First-principles data

[HSE12s] LaFCl2 (P63/mmc), +1.6% biaxial strain in the (0001) plane: theoretical band gap = 6.08 eV
[DFT (r2SCAN)] Cd₂MgSe₂Te (P3m1): onset of strong absorption (10 per μm) = 2.894 eV, reflectance at 589 nm = 20.91 %, refractive index at 589 nm = 2.663, extinction coefficient at 589 nm = 0.223, refractive index at 193 nm = 1.979, extinction coefficient at 193 nm = 1.679
[PET-OMat-S (machine-learned potential)] Mg₄Se₂Te₃Zn (C2/m): bulk modulus = 32 GPa
[MS0] As₂O₂Se (I4/mmm): volume = 14.2 Å³ per atom
[hybrid DFT (HSE06)] InSnCrH₆ (indium tin chromium hydride) (P6̄m2): density of states within about 0.2 eV of the Fermi level = 0.057 states/eV per atom, spin polarisation near the Fermi level = -92.62 %, largest spin moment on one atom = 0.943 μB
[PBEsol+D3(BJ)] Mg₂HgZnTe₄ (magnesium mercury zinc telluride) (R3m) (remark: doubtful: it includes the strain energy of another functional's geometry): energy of formation = -0.43 eV per atom
[hybrid DFT (HSE06)] Ba₂IrNiO₆ (barium iridium nickel oxide) (Fm3̄m): net moment = 0.50 μB per atom
[PET-MAD-S 1.6 (machine-learned potential)] K2TeAt6 (I4/m): lowest optical phonon at the zone centre (negative if imaginary) = 13.51 cm⁻¹
[revM06] TlUF6 (R-3): volume = 16.5 Å³ per atom
[DFT (r2SCAN)] Nb2MnTe4 (C2/m), spins 120° spiral: density of states within about 0.4 eV of the Fermi level = 0.391 states/eV per atom, largest spin moment on one atom = 4.263 μB, energy relative to the parallel start = 1.259 meV per Mn atom
[hybrid DFT (HSE06)] Fe₇InN₂ (iron indium nitride) (Fm3̄m), +0.75% (001) biaxial strain: density of states within about 0.2 eV of the Fermi level = 0.266 states/eV per atom, spin polarisation near the Fermi level = -33.11 %, largest spin moment on one atom = 3.137 μB
[r2SCAN+rVV10] TaSn₃Se₈ (tantalum tin selenide) (P3̄m1): theoretical band gap = 0.00 eV
[MACE-MPA-0 (machine-learned potential)] Ir₂ZnAl intermetallic (Pm3̄m): shear modulus (Hill average) = 109.8 GPa, Young's modulus (Hill average) = 284.4 GPa, highest zone-centre vibration of the computed cell = 336.9 cm⁻¹, energy relative to the Fm-3m order = 9.985 meV/atom, Poisson's ratio (Hill average) = 0.295, longitudinal speed of sound in a polycrystal = 5.116 km/s
[PBEsol+DMFT] RbCo2Se2 (I4/mmm), on the lattice of CsCo2Se2: largest lasting moment of a d shell in the paramagnet = 0.737 μB, largest instantaneous moment of a d shell = 1.613 μB, mass enhancement of the quasiparticles = 1.985
[DFT (r2SCAN)] Cu₂HfPdSc₂Zn₃ (Amm2), +1.5% (001) biaxial strain: lattice constant a = 3.452 Å, lattice constant b = 12.41 Å, lattice constant c = 6.941 Å, density = 7.795 g/cm³, mean distance to the nearest neighbour = 2.615 Å, shortest distance from Sc to its first shell of neighbours = 2.757 Å
[PET-OMat-S (machine-learned potential)] PtSi₂ (platinum silicide) (C2/m): energy of formation = -0.35 eV per atom
[DFT (r2SCAN)] AsSeU (P4/nmm): transverse speed of sound in a polycrystal = 2.294 km/s, elastic Debye temperature = 266.3 K
[DFT (LDA)] In₂Mg₂S₃Te₂ (P3̄m1): energy of formation = -0.89 eV per atom
[DFT-PBEsol] URuGa₅ intermetallic (P4/mmm), +1.6% uniaxial deformation along [001]: mean transverse strain = -0.584 %
[OFR2] CoFe₇B₄ (cobalt iron boride) (Amm2), 12 GPa: net moment = 1.09 μB per atom
[r2SCAN+SOC] C₃NZr₆ (C2) (remark: doubtful: it includes the strain energy of another functional's geometry): energy of formation = -1.08 eV per atom
[vdW-DF2] Mo2TiPtSe8 (P2/m), at 2 GPa: density of states within about 0.4 eV of the Fermi level = 0.659 states/eV per atom
[AM05] MnPd₂Pt₉ intermetallic (P4/mmm): density of states within about 0.4 eV of the Fermi level = 1.299 states/eV per atom, spin polarisation near the Fermi level = 11.11 %, largest spin moment on one atom = 3.685 μB
[DFT (r2SCAN)] Nb₃GaC₂ (niobium gallium carbide) (P6₃/mmc): energy of formation = -0.69 eV per atom
[PBEsol+DMFT] Ti6O (P-31m): largest lasting moment of a d shell in the paramagnet = 0.131 μB, largest instantaneous moment of a d shell = 1.650 μB, mass enhancement of the quasiparticles = 1.249
[DD-r2SCANH] BaCuFSe (P4/nmm): theoretical band gap = 2.91 eV [experiment: band gap 3.0 eV (P4/nmm, 298 K, bulk, undoped)]
[vdW-DF-C09] Cl₁₂OsS₂ (C2/m) (remark: doubtful: it includes the strain energy of another functional's geometry): energy of formation = -0.75 eV per atom
[DFT-PBEsol] hexagonal tungsten carbide, +1.2% uniaxial deformation along [11̄00]: volume = 10.4 Å³ per atom [experiment: unstrained WC (P-6m2): volume 10.38 Å³/atom (diffraction)]
[DFT (r2SCAN)] TaCu₅Au₄ intermetallic (C2/m): density = 14.68 g/cm³, mean distance to the nearest neighbour = 2.681 Å, lattice constant a = 8.375 Å, lattice constant b = 3.940 Å, lattice constant c = 8.840 Å, β of the conventional cell = 93.98 °
[PET-OMAD-S (machine-learned potential)] HfNb2Pd15Si3 (Cmmm), -1.6% uniaxial strain along [010]: energy relative to the unstrained cell = 3.023 meV/atom, uniaxial stress, positive in tension = -4.118 GPa
[rev-vdW-DF2] Mg₂MnCl₆ (magnesium manganese chloride) (C2/m), non-spin-polarized: energy relative to the ferromagnetic start = 1919 meV per Mn atom
[SevenNet-l3i5 (machine-learned potential)] Cu₃HgTe₄ (copper mercury telluride) (P4̄3m): shear modulus (Hill average) = 12.18 GPa, Young's modulus (Hill average) = 33.78 GPa, elastic constant C11 = 61.81 GPa, elastic constant C12 = 43.49 GPa, elastic constant C44 = 14.74 GPa, Poisson's ratio (Hill average) = 0.387